Simulation summary

| formula | space group | case | measured | theory | remark | result |
|---|---|---|---|---|---|---|
| CuCdSn2O6 | R3, #146 | - | - | PBE+D3(BJ) | - | magnetization M 0.10 μB/atom |
| YAlN2 | R-3m, #166 | on the lattice of YScN2 | - | PBE | - | hole conductivity effective mass (directional harmonic mean) 0.397 m0 |
| 3C-SiC | F-43m, #216 | -0.5% biaxial strain in the (001) plane | unstrained SiC (F-43m): volume = 10.35 Å³/atom (diffraction) | PBE | - | average volume per atom 10.4 Å³/atom |
| AuSn8Sb | C222, #21 | - | - | PBE | - | electronic DOS in a window of about ±0.2 eV centered on the Fermi energy 0.518 states/eV per atom |
| MgSnO2 | P4mm, #99 | - | - | PBE0@PBE | - | theoretical bandgap 2.92 eV |
| Al2TaNbO8 | Cm, #8 | - | - | r2SCAN+rVV10 | - | electron effective mass 1.53 m0 |
| AlB7N8 | Cmm2, #35 | - | - | MACE-MPA-0+D3(BJ) (machine-learned potential) | doubtful: it relaxed to a cell whose proportions differ from the given one's by over 8% | average volume per atom 10.3 Å³/atom |
| tetragonal SrHfO3 | - | -0.75% biaxial strain in the (001) plane | - | MACE-MPA-0+D3(BJ) (machine-learned potential) | - | average volume per atom 13.6 Å³/atom |
| TaWC | P3m1, #156 | - | - | PET-OMAD-S (machine-learned potential) | - | min. optical phonon freq. at Γ (imag. as negative) 114.7 cm^-1 |
| MgBr2 | - | two-dimensional crystal | - | LDA | - | min. optical phonon freq. at Γ (imag. as negative) 96.21 cm^-1 |
| L21 LuCu2In | - | - | - | PET-OMAD-S (machine-learned potential) | - | formation energy -0.29 eV atom⁻¹ |
| Al4AsP3 | P-43m, #215 | - | - | PBE | - | average volume per atom 21.6 Å³/atom |
| BaHBr | P4/nmm | - | - | TPSS | - | theoretical bandgap 3.44 eV |
| Cr3SnO8 | C2/m, #12 | +2.25% biaxial strain in the (001) plane | - | LDA | - | maximum first-shell bond length around chromium 1.955 Å; lattice strain perpendicular to the (001) planes -2.902 % |
| D022 TaAl3 | I4/mmm, #139 | +2% uniaxial strain along [110], other dimensions held | - | EAM (force field) | without LO-TO splitting | highest Γ-point phonon frequency 276 cm^-1 |
| Co3Sn2 | R-3m, #166 | +4.5% biaxial strain in the (0001) plane | - | PBE | doubtful | average volume per atom 16.7 Å³/atom |